First-principles data

Formula  Symmetry  System  Theory  Remark  Result  experimental value
diamond-cubic Ge  Fd-3m  -  PBE  -  bulk modulus 59 GPa  bulk modulus 77.2 GPa
TaAs  I41md  -  PET-OMAD-S (machine-learned potential)  -  formation energy -0.60 eV/atom  -
Al2O3 (aluminum(III) oxide)  Pbcn  (100) surface, 14.2 Å thick  PBE  -  ionization potential 6.10 eV  -
HfTi4C2N3  Cm  neutral N vacancy (site 1 of 3), 30-atom cell, from the pure elements  PET-OMat-S (machine-learned potential)  -  formation energy 2.84 eV  -
ordered CaSe0.5Te0.5  R3m  Br substitutional on Se (BrSe), doped with 14.3% bromine  PBEsol+D3(BJ)  doubtful: the cells may be in different spin or electronic states, so their differences needn't come from the stated change  calculated widest gap near the Fermi level 2.580 eV; calculated gap between filled and empty levels 0.000 eV  -
NiTi3Si4  Pm  Ge substitutional on Si (GeSi) (10-fold site), doped with 6.25% germanium  PBEsol  -  lattice constant a 4.966 Å; lattice constant b 3.931 Å; lattice constant c 5.820 Å; mean distance from the doped site to its 10 nearest neighbours 2.616 Å; change in volume per atom 0.257 %  -
Hf3C2N(010) surface  Immm  9.1 Å thick  SevenNet-0 (machine-learned potential)  -  surface energy 1.54 J/m2  -
ZnHgSeTe(11-20) surface  R3m  6.5 Å thick  r²SCAN  -  ionization potential 5.53 eV  -
Na3LiNb4O12  C2  -  PBEsol  -  mean electronic relative permittivity 3.913; long-wavelength refractive index (mean over directions) 1.978  -
MnFeGe4  I422  -  PET-OMat-S (machine-learned potential)  -  volume 14.7 Å³/atom  -
GeBiSbTe4  P21/m  sheet, 1 monolayer  rev-vdW-DF2  -  electron affinity 4.34 eV  -
Heusler Ni2MnSn  Fm-3m  -  PBEsol  -  magnetic moment 1.00 μB/atom  saturation moment per atom 1.012 μB (saturation magnetisation)
PbZnCl6  -  sheet  rSCAN  -  ionization potential 8.41 eV  -
SnSi4Ge5  Cm  -  PBE  -  calculated widest gap near the Fermi level 0.359 eV; calculated gap between filled and empty levels 0.359 eV  -
AlIn2As3  P3m1  -  PBEsol  -  volume 26.3 Å³/atom  -
AlGa3As2Sb2(11-20) surface  P3m1  10.5 Å thick  PBEsol  -  ionization potential 4.88 eV  -
2H-stannic sulfide  P-3m1  sheet, 4-layer  HSE06@PBE  -  calculated smallest direct gap 2.493 eV  bulk SnS2 (CdI2 type, P-3m1): smallest direct gap 2.88 eV (single crystal, forbidden direct transitions, optical absorption)
Mg2NaRbF6  P4/mmm  -  PBE  -  calculated band gap 6.42 eV  -
diamond (carbon)  -  (111) surface, H-passivated thin film, t = 4.1 Å  PBE  -  calculated smallest direct gap 3.015 eV  bulk C (diamond, Fd-3m): smallest direct gap 7.12 eV (natural diamond, onset of direct absorption, optical absorption)
Al3Y2N5  R-3m  neutral Y vacancy defect (VY), 40-atom supercell, referenced to the pure elements  MACE-MPA-0 (machine-learned potential)  -  formation energy 4.77 eV  -
Ni2ThB2C  I4/mmm  Fe substitutional on Ni (FeNi), substitution level 1/10  r²SCAN  -  substitution energy 0.79 eV  -
SnRbCsI6  F-43m  -  PBEsol  doubtful: the run may have ended in a false, metastable or unconverged electronic or spin state  shear modulus (Hill average) 3.01 GPa; Young's modulus (Hill average) 8.34 GPa; Poisson's ratio (Hill average) 0.384  -
Hg2Na  P6/mmm  -  r²SCAN+D4+SOC  doubtful  density of states within about 0.2 eV of the Fermi level 0.397 states/eV per atom; mean Fermi velocity 7.829 10⁵ m/s  -
ordered Ge0.5Si0.5S2  I-4  neutral Si vacancy defect (VSi), 30-atom host supercell  PBE+D3(BJ)  -  calculated widest gap near the Fermi level 1.931 eV; calculated gap between filled and empty levels 1.931 eV  -
rock-salt tantalum(IV) carbide(110) surface  -  6.3 Å thick  vdW-DF-cx  doubtful: it includes the strain energy of another functional's geometry  surface energy 3.85 J/m2  TaC (phase not stated): mean surface energy 1.29 J/m² (1373 K)
AlGa3P3As  R3m  neutral Ga vacancy defect (VGa) (site 3 of 3), 32-atom host supercell  PBE  -  largest spin moment on one atom 0.133 μB  -
Tc2KRbO8  I-4  -  PBEsol  -  density 3.514 g/cm³; mean distance to the nearest neighbour 1.901 Å; lattice constant a 5.744 Å; lattice constant c 12.85 Å; mean distance from K to its 8 nearest neighbours 2.858 Å; mean distance from Rb to its 8 nearest neighbours 2.903 Å  -
Zn6S4SeTe  P3m1  -  PBEsol  -  lattice constant a 3.899 Å; lattice constant c 19.17 Å  -
TiSiN2O  Cm  -  SevenNet-0 (machine-learned potential)  -  formation energy -1.75 eV/atom  -
Li8SiGeO8  Amm2  -  PBE  -  formation energy -2.20 eV/atom  -
SnPbSrBa5O2  P4/mmm  -  LDA  -  volume 30.0 Å³/atom  -
ReTi  -  (010) film, ~9 Å thick ({110} of the parent cubic lattice), outermost Ti replaced by Al  LDA  -  density of states within about 0.2 eV of the Fermi level 0.752 states/eV per atom  -